compound & space group & system & method & volume [Å³/atom] & measured \\
\hline
V2PdAgS4 & P-3m1 & - & PBEsol & 15.8 & - \\
KBr2 & C2/m & +3% biaxial strain in the (100) plane & r2SCAN & 40.6 & - \\
CdSn2I6 & C2/m & - & rVV10 & 39.9 & - \\
Ti3InN & Pm-3m & -2% equibiaxial strain in (001) & rVV10 & 14.9 & - \\
CsKO2Cl & Cm & - & HSE06 & 27.9 & - \\
Ca6SnPbNF & F-43m & - & r2SCAN & 23.6 & - \\
Ir2CuAl & P4/mmm & - & r2SCAN & 13.1 & - \\
GaBAs2 & R3m & -0.5% equibiaxial strain in (10-10) & r2SCAN & 18.0 & - \\
Mg2ScWO6 & C2/m & - & SevenNet-l3i5 (machine-learned potential) & 11.5 & - \\
HfTiSe2Te2 & P2/m & - & HSE06+D3(BJ) & 24.4 & - \\
VPd & P4/mmm & - & r2SCAN+SOC & 13.9 & - \\
Nb2V4N3 & C2 & - & PBEsol & 11.2 & - \\
AuCaBi & F-43m & - & PBEsol & 26.8 & volume = 26.80 Å³/atom (diffraction) \\
LiRhS2 & R-3m & - & r2SCAN & 15.8 & - \\
InAl3P2Sb2 & P3m1 & - & PET-OMat-S (machine-learned potential) & 26.8 & - \\
AgGe & Cmcm & - & HSE06 & 18.4 & - \\
3R-NbSe2 & R3m & -1.5% uniaxial strain along [11-20] & r2SCAN+D3(BJ) & 21.9 & unstrained NbSe2 (R3m): volume = 21.62 Å³/atom (diffraction) \\
Nb2Au & P4/nmm & - & PBEsol & 17.4 & - \\
MnInSn & I4mm & - & r2SCAN & 22.0 & - \\
BaLaZn2Ga2 & P-3m1 & - & HSE06 & 26.1 & - \\
anatase TiO2 & - & uniaxial strain ∥ [110]: +1.5% & GFN1-xTB (tight binding) & 10.2 & unstrained TiO2 (I41/amd): volume = 11.36 Å³/atom (diffraction) \\
Ga2AlPAs2 & P3m1 & external pressure of 4 GPa & PBEsol & 20.9 & - \\
ZrAgGa2 & P4/mmm & external pressure of 1.5 GPa & LDA & 16.4 & - \\
RuO2 & P42/mnm & - & mBEEF & 10.4 & volume = 10.46 Å³/atom (diffraction) \\